Computed values

Task: estimate the PBE0 result for rock-salt MgS.
Answer: calculated band-gap energy 4.53 eV

Q: What does r2SCAN give for a 2D sheet of ordered SnS₁.₅Se₀.₅ (remark: doubtful)?
A: The CBM depth below vacuum is 5.31 eV.

Task: estimate the AM05 result for Ta3NbC4 (P2/c).
Answer: ΔE_f -0.62 eV/atom

Task: estimate the non-SCC DFTB (tight binding) result for alpha-quartz SiO₂ (P3₂21).
Answer: ΔE (vs. I4/mmm phase) -20.28 meV atom⁻¹

Q: What does SCAN give for BiMn2SbO6 (Cm)?
A: The electronic density of states near the Fermi level (within about 0.2 eV) is 0.131 states/eV per atom, the spin polarization P close to the Fermi level is 100 % and the maximum site-projected spin moment is 3.833 μB.

Q: What does SevenNet-l3i5 (machine-learned potential) give for rhombohedral InGaS₃ (R32) (biaxial ε_∥ = -0.8%, (0001) plane)?
A: The E_strained − E_unstrained is 1.359 meV atom⁻¹ and the mean biaxial stress (tension positive) is -1.317 GPa.

Q: What does MACE-MPA-0 (machine-learned potential) give for rhombohedral CsGeI₃?
A: The volume is 46.1 Å^3/atom.
When it is measured, the volume is 42.79 Å³/atom (293 K, diffraction).

Task: estimate the PBE result for orthorhombic Pb₃SnTi₂O₉ (Pmm2).
Answer: conduction-band effective mass 0.79 m0

Task: estimate the SevenNet-l3i5 (machine-learned potential) result for orthorhombic FeBiBr (Pmn2₁).
Answer: incompressibility 60 GPa

Q: What does PBE+D3(BJ) give for orthorhombic ordered BiSI₀.₅Cl₀.₅ (Pmn2₁)?
A: The ΔE_f is -0.71 eV/atom.

Task: estimate the PBEsol result for orthorhombic IrRuGeSi (Pmn2₁).
Answer: electronic density of states near the Fermi level (within about 0.2 eV) 0.313 states/eV per atom

Task: estimate the PBEsol result for orthorhombic Tl₂Cu₂SnS₄ (Ibam).
Answer: unit cell dimension a 5.212 Å, unit cell dimension b 11.32 Å, c lattice constant 13.36 Å, density ρ 6.596 g/cc and average nearest-neighbor distance 2.499 Å
In the lab, it shows a = 5.379, b = 11.268, c = 13.413 Å (175 K, diffraction, on the paper's own axes).

Q: What does PBE give for PdAu7 (Fm-3m)?
A: The incompressibility is 144 GPa.

Q: What does PBE give for IrCo (C2/m)?
A: The net magnetization is 0.84 Bohr magnetons per atom.

Q: What does LDA give for In2GaAl3N6 (Cm)?
A: The conduction-band effective mass is 0.22 m0.

Q: What does LDA (VWN) give for hexagonal InBP₂ (P-6m2) (remark: doubtful)?
A: The electronic density of states near the Fermi level (within about 0.2 eV) is 0.197 states/eV per atom.